| formula | space group | functional | result | lab value |
|---|---|---|---|---|
| GaAsO$_3$ | R-3 | r2SCAN meta-GGA | ρ 4.62 g/cm³; E$_{hull}$ (compound itself excluded from the hull) 25 meV atom⁻¹; cohesive energy E$_c$ 4.50 eV/atom | - |
| Tc$_2$Si | I4/mmm | r2SCAN meta-GGA | net magnetization 0.00 Bohr magnetons per atom | - |
| trigonal HfMo2O8 | P-3m1 | HSE06 hybrid DFT | net magnetization 0.00 Bohr magnetons per atom | - |
| vanadium(III) oxide | P-1 | r2SCAN+U | calculated energy gap 0.50 eV | V2O3 (monoclinic, antiferromagnetic insulator, C2/c): band gap = 0.75 eV (single crystal, optical conductivity) |
| strontia | P6$_3$/mmc | the Bethe-Salpeter equation (on r2SCAN's bands) | BSE binding energy of the lowest singlet exciton 0.622 eV; energy of the first bright exciton relative to the lowest singlet exciton 87 meV; total oscillator strength of the lowest bright exciton 1.42 per nm³; first bright exciton's oscillator strength in its most strongly absorbed polarisation 4.3 per nm³; exciton singlet–triplet splitting 33.4 meV | - |
| Cu$_2$ZrMg$_3$ | P4/nmm | r2SCAN meta-GGA | ρ 4.46 g/cm³; E$_{hull}$ (compound itself excluded from the hull) 50 meV atom⁻¹; cohesive energy E$_c$ 3.17 eV/atom; total density of states (TDOS) at E$_F$ 0.41 per eV per atom | - |
| stannous oxide | P6$_3$/m | DFT (PBE) | net magnetization 0.00 Bohr magnetons per atom | - |
| molybdenum pentachloride | Pnna | r2SCAN+U+rVV10 | largest local moment 0.78 μB; μ_0M_s 0.00 T; energetic preference for ferromagnetism over the lowest-lying alternative ordering -2 meV per magnetic atom | - |